* hexagonal AlCuS2 in P6_3/mmc, No. 194: PBE theoretical bandgap energy 1.48 eV [measured: AlCuS2 (chalcopyrite, I-42d): band gap 3.5 eV (298 K)]
* tetragonal Al3Cu2Ag in P4/mmm, No. 123: PBEsol ρ_calc 6.204 g/cm³, average nearest-neighbor distance 2.615 Å, unit-cell edge length a 2.860 Å, unit cell dimension c 10.34 Å, average distance from the Ag site to its 8 nearest neighbors 2.834 Å
* Ba3Mg2Hf3As10 in Amm2, on the lattice of Ba3Mg2Hf3Sb10: PBE average nearest-neighbor distance 2.723 Å, As-site bond distance averaged over the first neighbor shell 3.067 Å
* monoclinic NbTaO5 in P2/m, No. 10: PBE atomic volume 14.1 Å^3/atom
* cubic ZnMg3O4 in Pm-3m, No. 221: MACE-MPA-0 (machine-learned potential) modulus of rigidity (Hill average) 99.90 GPa, isotropic Young's modulus in the Voigt–Reuss–Hill (VRH) scheme 247.1 GPa, relative energy vs. the P3m1 polymorph -33.73 meV per atom, Voigt-Reuss-Hill Poisson ratio ν_VRH 0.237, aggregate compressional wave velocity VP 8.218 km/s, transverse wave speed cT in a polycrystalline solid 4.826 km/s
* hexagonal WMoS4 in P-6m2, No. 187, biaxially strained by -1% in the (0001) plane: PET-OMat-S+D3(BJ) (machine-learned potential) minimum optical phonon frequency ω_min at the Γ point (imaginary modes negative) 25.33 cm-1
* Li2AgAl in F-43m: PET-OMAD-S (machine-learned potential) ΔEf -0.24 eV per atom
* 2H-SiC in P6_3mc, No. 186, biaxially strained by -1% in the (0001) plane: PBE minimum optical phonon frequency ω_min at the Γ point (imaginary modes negative) 256.7 cm-1, average high-frequency dielectric constant 7.043 [measured: unstrained SiC (P63mc): electronic permittivity 6.84 (along c, long-wavelength limit of Cauchy fit to measured indices)]
* tetragonal InSe in I4/mcm, No. 140, -1% [001] uniaxial strain: PBEsol strain-induced change in total energy 0.560 meV per atom, longitudinal stress in uniaxial tension (+) or compression (−) -0.671 GPa
* orthorhombic Sn3Mg in Cmmm, No. 65: revTPSS (remark: doubtful: it includes the strain energy of another functional's geometry) ΔEf -0.14 eV per atom
* orthorhombic Ni2CoFeB2 in Fmm2, No. 42: PBE magnetic moment 0.46 μB per atom
* tetragonal VHfN2 in P4/mmm, No. 123, ferromagnetic (110) planes stacked antiferromagnetically: PBEsol DOS within ~0.4 eV of EF 0.663 states/eV per atom, largest atomic spin magnetic moment 1.018 μ_B, energy relative to the ferromagnetically initialized configuration -22.27 meV per V atom
* cubic IrNb3 in Pm-3n, No. 223: AM05 DOS within ~0.2 eV of EF 0.642 states/eV per atom
* hexagonal CoGe in P6_3/mmc, No. 194: PET-OMat-S (machine-learned potential) ΔEf -0.17 eV per atom
* rhombohedral AlGaAsSb in R3m, No. 160: r2SCAN (remark: doubtful: it includes the strain energy of another functional's geometry) ΔEf -0.38 eV per atom
* tetragonal W2LaLiSe8 in I-4, No. 82: PBEsol harmonic mean of the directional hole effective masses 1.023 m₀